Calculated properties

Within DFT-PBE, NbBiLi2O6(11-20) surface (space group R-3, #148) (slab thickness = 5.3 Å) is found to have an electron affinity of 5.62 eV. Experiment gives ZnO (P63mc) an electron affinity of 4.3 eV. B3 zinc monoxide(110) surface (slab thickness = 11.5 Å) was studied in HSE06@PBE, where its electron affinity equals 4.87 eV. A sheet of Hf2PS2Cl was studied in r2SCAN+rVV10 (remark: doubtful), where its electron affinity equals 5.10 eV. A sheet of SnTiZr2S5Se3 was studied in DFT (r2SCAN), where its electron affinity equals 5.96 eV. When InP (F-43m) is measured, the electron affinity is 4.35 eV. WZ indium monophosphide(11-20) surface (slab thickness = 8.4 Å) was studied in r2SCAN+D3(BJ)-ATM, where its electron affinity equals 3.73 eV. A sheet of Sb2S3 (diantimony trisulfide) (biaxial strain ε_∥ = -0.5%) was studied in DFT (LDA), where its electron affinity equals 5.33 eV. Within WC, the (110) surface of β-HgS (space group F-43m) (10.4 Å film) is found to have an electron affinity of 4.54 eV. Within RPBE, Zn3MgO4(010) surface (space group Cm, #8) (slab thickness = 4.9 Å) is found to have an electron affinity of 3.10 eV. A (0001) film of MgTiO3 (magnesium titanium trioxide) (thickness ≈ 9 Å, Sn substituted for the outermost Mg) was studied in DFT (LDA), where its electron affinity equals 3.23 eV. Within DFT-PBE, a sheet of InCl is found to have an electron affinity of 2.47 eV. Within DFT-PBEsol, ZnSiPAs(010) surface (space group Cc, #9) (slab thickness = 11.6 Å) is found to have an electron affinity of 4.62 eV. A sheet of MoSSe (space group P-3m1, #164) (layer count 1) was studied in HSE06@PBE (remark: doubtful), where its electron affinity equals 3.15 eV. Within DFT (r2SCAN), a (111)-oriented surface of LaB6 (lanthanum hexaboride) (space group Pm-3m, #221) (slab thickness = 4.8 Å) is found to have an electron affinity of 3.79 eV. Al3In2AsSb4(11-20) surface (space group R3m, #160) (slab thickness = 6.7 Å) was studied in DFT-PBE, where its electron affinity equals 4.62 eV. A sheet of 1T-hafnium(IV) sulfide (space group P-3m1, #164) (3-layer-thick film) was studied in DFT (r2SCAN), where its electron affinity equals 5.20 eV. AlGa5N6(10-10) surface (space group P31m, #157) (slab thickness = 14.4 Å) was studied in DFT-PBE, where its electron affinity equals 3.96 eV. The (11-20) surface of CdZnO2 (space group P3m1) (8.4 Å film) was studied in DFT-PBEsol, where its electron affinity equals 5.04 eV. The (110) surface of Ge2Si3 (space group C2/m) (7.7 Å film, hydrogen-capped) was studied in DFT-PBEsol, where its electron affinity equals 3.41 eV. ZnPbO2(010) surface (space group P2_1/m, #11) (slab thickness = 12.9 Å) was studied in DFT (r2SCAN) (remark: doubtful: the cells may differ in a second way, such as a distortion that only some of them made, so their differences needn't come from the stated change), where its electron affinity equals 2.81 eV. The (001) surface of NaLiV2O6 (space group C2/c) (10.7 Å film) was studied in DFT-PBEsol, where its electron affinity equals 4.35 eV. When CaSe (Fm-3m) is measured, the electron affinity is 2.32 eV (temperature dependence of conductivity and thermionic emission). Within hybrid DFT (HSE06), rocksalt calcium monoselenide(110) surface (slab thickness = 6.3 Å) is found to have an electron affinity of 2.54 eV. Within r2SCAN+D3(BJ), a sheet of Pt2SnS6 (space group P-31m, #162) (2-layer-thick film) is found to have an electron affinity of 4.65 eV. When BN (cubic, F-43m) is measured, the electron affinity is -0.3 eV. w-boron nitride(11-20) surface (slab thickness = 3.8 Å) was studied in DFT-PBEsol, where its electron affinity equals 4.15 eV. A sheet of Sb2SSeTe (space group R3m, #160) (layer count 1) was studied in PBE+D3(BJ) (remark: doubtful), where its electron affinity equals 4.89 eV.